Simulation summary

Ga2Te2ClBr (P-1), P-1 order with 50% unlike pairs; rVV10; volume per atom 32.2 Å^3/atom
Ge3Si6C5 (R3m), at 1 GPa; rev-vdW-DF2; volume per atom 13.2 Å^3/atom
EuSrTi2O6 (I-42m); DFT (PBEsol); volume per atom 11.7 Å^3/atom
NiAl2 (Fm-3m); DFT-LDA; volume per atom 14.5 Å^3/atom
Fr2CuCl5 (P4/mmm), -1.5% biaxial strain in the (001) plane; r2SCAN meta-GGA; volume per atom 33.7 Å^3/atom
Co2NiGa3 (P4/mmm); OFR2; volume per atom 11.5 Å^3/atom
MoPd7 (P-6m2); r2SCAN meta-GGA; volume per atom 14.9 Å^3/atom
2H-gallium(II) sulfide, at 1 GPa; SevenNet-0+D3(BJ) (machine-learned potential); volume per atom 20.7 Å^3/atom [expt.: GaS (P63/mmc) at ambient pressure: volume = 21.57 Å³/atom (diffraction)]